{"formula": "Ga₂MgS₄(211) surface", "sg": "No. 82", "xc": "r2SCAN+rVV10", "surface energy [J/m2]": 0.72}
{"formula": "LaSnBi", "sg": "P4/nmm", "xc": "rev-vdW-DF2", "volume [Å³/atom]": 31.4}
{"formula": "B1 FRb", "case": "no spin", "xc": "r2SCAN meta-GGA", "shear modulus [GPa]": 14.5, "Young's modulus [GPa]": 37.4, "measured": "FRb (Fm-3m): shear modulus 12.7 GPa (single crystal, Voigt-Reuss-Hill average of single-crystal constants); FRb (NaCl structure, Fm-3m): Young's modulus 33.35 GPa (polycrystal, 298 K, Voigt-Reuss-Hill average of single-crystal constants, from single-crystal elastic constants)"}
{"formula": "Cl₂CsLi", "sg": "No. 15", "xc": "r2SCAN meta-GGA", "density [g/cm³]": 2.92, "energy above competing phases [meV/atom]": -4, "cohesive energy [eV/atom]": 3.39}
{"formula": "Ti3TlC", "sg": "Pm-3m", "xc": "r2SCAN meta-GGA", "volume [Å³/atom]": 15.3}
{"formula": "delta-TaN", "sg": "Fm-3m", "xc": "r2SCAN meta-GGA", "tensile strain at the peak stress [%]": 12, "ideal tensile strength along a cube axis [GPa]": 27.6}
{"formula": "F₈K₂Zn₃", "sg": "No. 12", "xc": "G0W0 for the filled bands (from r2SCAN, with r2SCAN's spin-orbit coupling)", "calculated band gap by G0W0 [eV]": 8.83, "calculated excess of G0W0's gap over the width of the top valence bands [eV]": 3.92, "width of the top group of valence bands by G0W0 [eV]": 4.91, "calculated excess of G0W0's gap over the outer core band's depth [eV]": -2.40, "depth of the outer core band under the valence top by G0W0 [eV]": 11.23, "empty range above the outer core band [eV]": 6.31}
{"formula": "Sr(OH)F", "sg": "P21/m", "xc": "HSE06 hybrid DFT", "calculated least direct gap [eV]": 6.13}
{"formula": "Ga₂PTi₆", "sg": "No. 189", "xc": "r2SCAN+DMFT at 600 K with a fixed double counting, paramagnetic", "paramagnet's gap by DMFT [eV]": 0.0, "mass enhancement by DMFT": 1.20, "electronic heat capacity coefficient γ by DMFT, per formula unit [mJ/(mol K²)]": 17.2, "largest instantaneous local moment along one axis by DMFT [μB]": 1.62, "paramagnet's largest lasting local moment along one axis by DMFT [μB]": 0.10}
{"formula": "AlO₉V₃", "sg": "No. 15", "xc": "HSE06 hybrid DFT", "calculated least direct gap [eV]": 3.90}
{"formula": "Ba₈HfO₂₄Ti₇", "sg": "No. 107", "xc": "r2SCAN meta-GGA", "density [g/cm³]": 6.31, "energy above competing phases [meV/atom]": 6, "cohesive energy [eV/atom]": 6.52}
{"formula": "orthorhombic GeS", "sg": "No. 62", "xc": "r2SCAN+rVV10", "formation energy [eV/atom]": -0.28, "measured": "formation enthalpy -69 kJ/mol (298 K)"}
{"formula": "Ca₅Co₃O₁₆Si₄", "sg": "No. 2", "xc": "r2SCAN+U", "volume [Å³/atom]": 12.6}
{"formula": "IrPr₂Si₃", "sg": "No. 191", "xc": "r2SCAN meta-GGA", "density [g/cm³]": 7.30, "energy above competing phases [meV/atom]": -25, "states at Fermi level [per eV per atom]": 0.34}
{"formula": "SbSe₂", "sg": "No. 12", "xc": "a photovoltaic cell's simulation (drift-diffusion, with HSE06's gap and AMSET on r2SCAN's bands)", "cell efficiency under the laser at 405 nm [%]": 18.5, "fill factor under the laser at 405 nm [%]": 78, "short-circuit current per watt under the laser at 405 nm [mA/W]": 327, "open-circuit voltage under the laser at 405 nm [V]": 0.73}
{"formula": "Fe6Ga2B", "sg": "Fm-3m", "case": "(311) surface", "xc": "r2SCAN meta-GGA", "work function [eV]": 4.52}